monoclinic Pd3Co2In2 in C2/m (+3% (100) biaxial strain) was studied in PBEsol, where its degree of spin polarisation around E_F equals -56.23 %, its largest on-site spin moment equals 1.632 Bohr magnetons, its total energy per atom referenced to zero strain equals 8.407 meV per atom and its avg. in-plane stress (+ = tension) equals 2.781 GPa.

Within PBEsol, cubic KReF6 in Fm-3m is found to have a degree of spin polarisation around E_F of 100 %, a polycrystalline shear modulus in the Voigt-Reuss-Hill approximation of 5.34 GPa, a Hill-averaged Young's modulus of 14.46 GPa, an elastic stiffness constant C11 of 42.72 GPa, an elastic stiffness constant C12 of 3.35 GPa and an elastic stiffness constant C44 of 1.28 GPa.

Within r2SCAN, tetragonal Ni4Se in I-42m (constrained to the Pd4Se lattice) is found to have a degree of spin polarisation around E_F of -70.72 % and a largest on-site spin moment of 0.518 Bohr magnetons.

Re2VS4Se2 in P3m1 was studied in rMGGAC (remark: doubtful: the cells may be in different spin or electronic states, so their differences needn't come from the stated change), where its degree of spin polarisation around E_F equals 56.63 %.

Within revTPSS, trigonal NiAgB2F8 in P-3m1 is found to have a degree of spin polarisation around E_F of -78.15 % and a largest on-site spin moment of 1.188 Bohr magnetons.

C15 PuPt2 was studied in rMS-RPBEl, where its degree of spin polarisation around E_F equals 85.83 % and its largest on-site spin moment equals 5.179 Bohr magnetons.

cubic InCr4NiSe8 in F-43m (+2.25% uniaxial strain parallel to [001]) was studied in r2SCAN, where its degree of spin polarisation around E_F equals -58.62 %, its largest on-site spin moment equals 3.077 Bohr magnetons and its σ (uniaxial, tension positive) equals 1.057 GPa.

cubic HfCoPdIn in F-43m was studied in r2SCAN (remark: doubtful), where its degree of spin polarisation around E_F equals 22.04 % and its largest on-site spin moment equals 1.644 Bohr magnetons.

Within PBEsol, SrMn7O12 in Im-3 (-2% biaxial strain in the (001) plane) is found to have a degree of spin polarisation around E_F of -10.19 %, a largest on-site spin moment of 3.744 Bohr magnetons, a total energy per atom referenced to zero strain of 8.825 meV per atom and an avg. in-plane stress (+ = tension) of -6.787 GPa.

Within optB88-vdW, tetragonal V2CoNiSi2 in P-4m2 (remark: doubtful) is found to have a degree of spin polarisation around E_F of 38.20 %.

Within LDA, tetragonal Rb2VBr5 in I4mm (-2.4% uniaxial strain parallel to [001]) is found to have a degree of spin polarisation around E_F of 100 % and a largest on-site spin moment of 1.687 Bohr magnetons.

Hf2Fe7 in C2/m was studied in PBEsol, where its degree of spin polarisation around E_F equals -21.07 % and its largest on-site spin moment equals 2.176 Bohr magnetons.

Within AM05, Mo3Fe in Pm-3n (remark: doubtful) is found to have a degree of spin polarisation around E_F of 15.69 %.

Within r2SCAN, tetragonal Sr2LuRuO6 in P4/mmm (remark: not the ground state; doubtful) is found to have a degree of spin polarisation around E_F of 7.36 %.

Within SOGGA, tetragonal Mn5Fe2Co3 in P4/mmm is found to have a degree of spin polarisation around E_F of 79.36 % and a largest on-site spin moment of 2.653 Bohr magnetons.

tetragonal Ag2Cu2O3 in I41/amd was studied in r2SCAN, where its degree of spin polarisation around E_F equals 11.00 %.

Within MS-B86bl, tetragonal Co4IrAl5 in P4/mmm (remark: doubtful) is found to have a degree of spin polarisation around E_F of -6.38 % and a largest on-site spin moment of 0.450 Bohr magnetons.

hexagonal Sr3MnN3 in P63/m (+0.5% (0001) biaxial strain) was studied in r2SCAN (remark: doubtful), where its degree of spin polarisation around E_F equals 64.55 %.

Sr2Ti2O5 in Pmmm (on the lattice of Ba2Ti2O5) was studied in PBEsol (remark: doubtful), where its degree of spin polarisation around E_F equals 17.45 %.

Within rSCAN, monoclinic NiCu in C2 (remark: doubtful) is found to have a degree of spin polarisation around E_F of -54.28 %.

Within AM05, FeIr2Al3 in P4/mmm is found to have a degree of spin polarisation around E_F of -18.58 % and a largest on-site spin moment of 0.117 Bohr magnetons.

Within r2SCAN, tetragonal Zr2TaMn3 in P4/mmm is found to have a degree of spin polarisation around E_F of -35.30 %.

La2Fe2O3S2 in I4/mmm (-2.4% uniaxial strain along [110]) was studied in r2SCAN, where its degree of spin polarisation around E_F equals -99.73 %, its largest on-site spin moment equals 3.539 Bohr magnetons, its total energy per atom referenced to zero strain equals 5.005 meV per atom and its σ (uniaxial, tension positive) equals -4.117 GPa. In the lab, unstrained La2Fe2O3S2 (anti-Sr2MnO2Mn2Sb2 type, tetragonal, I4/mmm) shows an ordered moment of 3.3 μB (for Fe, 1.8 K, neutron powder diffraction).

Within r2SCAN, trigonal HfTaFe4 in P-3m1 is found to have a degree of spin polarisation around E_F of 17.86 %, a polycrystalline shear modulus in the Voigt-Reuss-Hill approximation of 96.74 GPa, a Hill-averaged Young's modulus of 243.8 GPa, an elastic stiffness constant C11 of 314.7 GPa, an elastic stiffness constant C12 of 106.4 GPa and an elastic stiffness constant C13 of 89.13 GPa.